{"formula": "lanthanum cobalt germanide (LaCoGe3)", "sg": "I4mm", "xc": "r2SCAN+rVV10", "volume per atom [A^3/atom]": 18.4, "expt.": "volume = 18.67 Å³/atom (diffraction)"}
{"formula": "magnesium vanadium oxide (Mg2VO4)", "sg": "C2/m", "xc": "HSE06 hybrid DFT", "volume per atom [A^3/atom]": 11.3}
{"formula": "ordered Ga0.4Al0.2In0.4Sb", "sg": "R3m", "xc": "HSE06 hybrid DFT", "volume per atom [A^3/atom]": 31.4}
{"formula": "Sr-Nb-Cu compound SrNb2Cu2", "sg": "I4/mmm", "xc": "DFT (PBEsol)", "volume per atom [A^3/atom]": 19.3}
{"formula": "In2GeS", "sg": "R-3m", "xc": "HSE03", "volume per atom [A^3/atom]": 22.7}
{"formula": "In6P3AsSb2", "sg": "P3m1", "case": "-1.5% uniaxial strain along [1-100]", "xc": "r2SCAN meta-GGA", "volume per atom [A^3/atom]": 29.0}
{"formula": "tungsten vanadium nitride (W4VN5)", "sg": "P-6m2", "xc": "WC", "volume per atom [A^3/atom]": 9.8}
{"formula": "antiperovskite Mg3NAs", "case": "at 5 GPa", "xc": "r2SCAN meta-GGA", "volume per atom [A^3/atom]": 14.1}